Computed values

formula; symmetry; system; method; remark; result; observed
Pb3Zn2S5; R3m; -; optB88-vdW+U; -; calculated band gap 1.09 eV; -
Al5P3Se3; Pmm2; -; MACE-MPA-0 (machine-learned potential); -; volume 22.8 Å³/atom; -
YCu4Si2; I4/mmm; -; DFT (PBEsol); -; formation energy -0.23 eV/atom; -
CuAu-ordered GaAlN2; -; -; PET-OMAD-S (machine-learned potential); -; bulk modulus 188 GPa; -
CuLuGe; P63/mmc; on the lattice of LuCuSi; HSE12s+SOC; -; density of states within about 0.2 eV of the Fermi level 0.195 states/eV per atom; -
CdZn2SSe2; I-4m2; on the lattice of MgZn2SSe2; HSE06 hybrid DFT; -; "mean distance to the nearest neighbour 2.427 Å; mean distance from the Cd site to its 4 nearest neighbours 2.602 Å"; -
rhombohedral Bi; R-3m; +3% uniaxial strain along [1-100], other dimensions held; BEEF-vdW; -; "density of states within about 0.2 eV of the Fermi level 0.123 states/eV per atom; energy relative to the unstrained cell 5.712 meV/atom; uniaxial stress, positive in tension 1.588 GPa"; -
Ca2SnSiAs4; I-4; -; HISS; -; calculated band gap 2.05 eV; -
Co3Ga2B2; Cmmm; -; r2SCAN meta-GGA; -; formation energy -0.11 eV/atom; -
Ga3YN4; R3m; -; PET-OMat-S (machine-learned potential); -; lowest optical phonon at the zone centre (negative if imaginary) 61.33 cm⁻¹; -
ZnBeTe2; R3m; -; WC; -; calculated smallest direct gap 1.888 eV; -
RbCO3; R-3c; -; HSE06 hybrid DFT; doubtful: the average over energy may be far from the value at the Fermi level itself, and can even change the other way; density of states within about 0.2 eV of the Fermi level 1.082 states/eV per atom; -
manganese aluminum (MnAl); Pm-3m; +0.8% biaxial strain in the (110) plane; DFT (PBEsol); -; "density of states within about 0.2 eV of the Fermi level 1.062 states/eV per atom; mean Fermi velocity 2.567 10⁵ m/s; spin polarisation near the Fermi level -83.01 %; largest spin moment on one atom 1.842 μB; energy relative to the unstrained cell 1.354 meV/atom; mean in-plane stress, positive in tension 2.161 GPa"; unstrained MnAl (τ, P4/mmm): ordered moment = 1.94 μB (for Mn)
CaBa3Se4; P4/mmm; -1.5% uniaxial strain along [110]; TASK; -; calculated band gap 3.32 eV; -
FeCrW2; Fm-3m; -; MACE-MPA-0 (machine-learned potential); -; lowest optical phonon at the zone centre (negative if imaginary) 146.1 cm⁻¹; -
1T-HfS2; P-3m1; +1.5% biaxial strain in the (0001) plane; r²SCAN+D3(BJ); -; "lattice constant a 3.674 Å; lattice constant c 5.825 Å; density 5.916 g/cm³; mean distance to the nearest neighbour 2.546 Å; shortest distance from S to its first shell of neighbours 2.546 Å; longest distance from S to its first shell of neighbours 2.546 Å"; "unstrained HfS2 (C6, P-3m1): a = 3.622, c = 5.88 Å; unstrained HfS2 (hexagonal, P-3m1): density = 6.03 g/cm³ (theoretical density)"
Cu2Mg2Ca3As4; P-3m1; -; WC; -; calculated smallest direct gap 0.526 eV; -
Rb2H4SeSI2; Pmm2; -; r²SCAN+D3(BJ)-ATM; -; formation energy -0.80 eV/atom; -
Al3GaAs3Sb; P3m1; -2.4% biaxial strain in the (0001) plane; MS2; -; "energy relative to the unstrained cell 14.60 meV/atom; mean in-plane stress, positive in tension -4.081 GPa"; -
Al2InP2Sb; I-4m2; -; DFT (PBEsol); -; calculated band gap 0.87 eV; -
BaNb2O6; Pbam; -; HSE06 hybrid DFT; -; calculated band gap 4.14 eV; BaNb2O6 (C2221): band gap = 3.84 eV (powder, diffuse reflectance)
GaRe5; Cmmm; -; r2SCAN meta-GGA; -; density of states within about 0.2 eV of the Fermi level 0.892 states/eV per atom; -
CaGaSiN; P4/nmm; -; HSE06 hybrid DFT; -; calculated band gap 0.00 eV; -
Ni3CoPd2Pt2; C2/m; -; r2SCAN meta-GGA; -; "density 13.26 g/cm³; mean distance to the nearest neighbour 2.613 Å; lattice constant a 8.922 Å; lattice constant b 5.447 Å; lattice constant c 5.450 Å; β of the conventional cell 127.6 °"; -